Q: What does DFT-r2SCAN give for rhombohedral PtPbF6 (space group R-3, rhombohedral) (remark: without LO-TO splitting)?
A: The highest phonon wavenumber at q = 0 (without LO–TO splitting) is 591 cm-1.

Task: estimate the DFT-PBEsol result for rock-salt CaO (space group Fm-3m) (+1.6% biaxial strain in the (111) plane, other dimensions held) (remark: without LO-TO splitting).
Answer: highest phonon wavenumber at q = 0 (without LO–TO splitting) 250 cm-1
As measured, unstrained CaO (Fm-3m) has a highest zone-centre phonon of 311 cm⁻¹.

Task: estimate the DFT (LDA) result for orthorhombic ordered Ga0.5Al1.5NBi (space group Cmm2, orthorhombic) (remark: without LO-TO splitting).
Answer: highest phonon wavenumber at q = 0 (without LO–TO splitting) 757 cm-1

Q: What does DFT-PBEsol give for orthorhombic HfMoGe (space group Pnma, orthorhombic) (+1% biaxial strain in the (010) plane, other dimensions held) (remark: without LO-TO splitting)?
A: The highest phonon wavenumber at q = 0 (without LO–TO splitting) is 300 cm-1.